First-principles data

CsRbSnCl6 in F-43m; SevenNet-l3i5 (machine-learned potential); bulk modulus: 9 GPa
Ca2Ti2MnO8 in #12, +1% isotropic strain within the (001) plane; r2SCANh (remark: doubtful: the step to a band edge, which was taken from another method's bands, may not hold here); calculated band gap: 3.73 eV
InCuAl2O4 in #187; GGA-PBE (remark: without LO-TO splitting); highest zone-center phonon frequency: 758 cm-1
PtNiTe2 in #164; PET-OMat-S (machine-learned potential); bulk modulus: 103 GPa
AgCl in Pm-3m; GGA-PBEsol; volume: 18.7 Å³/atom; vs expt.: AgCl (Fm-3m): volume 21.33 Å³/atom (diffraction)
ordered TiSSe0.5Te0.5 in #156; GGA-PBE (remark: doubtful: it includes the strain energy of another functional's geometry); formation energy: -1.01 eV/atom
Sn3SiO8 in R-3, +1.6% biaxial strain in the (0001) plane; GGA-PBEsol (remark: doubtful); mean electronic relative permittivity: 5.536; long-wavelength refractive index (mean over directions): 2.353
ordered In0.75Al0.25N in #7; MS2; calculated smallest direct gap: 0.455 eV
D022 TaAl3, ε_[001] = +1%, uniaxial; PET-OMat-S (machine-learned potential); lowest optical phonon at the zone centre (negative if imaginary): 161.1 cm⁻¹
CdHgZnTe3 in #44; GGA-PBEsol; volume: 32.2 Å³/atom
PtRuNi2Si4 in #6, -0.8% isotropic strain within the (001) plane; r²SCAN; volume: 13.1 Å³/atom
Ti2Al3C4 in #194; PET-OMAD-S (machine-learned potential); volume: 10.7 Å³/atom
CaCdS2O8 in #38; GGA-PBEsol (remark: doubtful); hole mass (harmonic mean over directions): 3.402 m_e
Mg2SiGeO6 in R3; GW (G0W0 from PBE); calculated band gap: 7.65 eV
HfGeSi2O8 in Imm2; AM05; mean electron effective mass: 0.37 m_e
In2GaSe2S, isolated sheet, uniaxial Δa/a_0 = -0.75%, with a the shortest lattice vector; HSE06@PBE; calculated band gap: 2.44 eV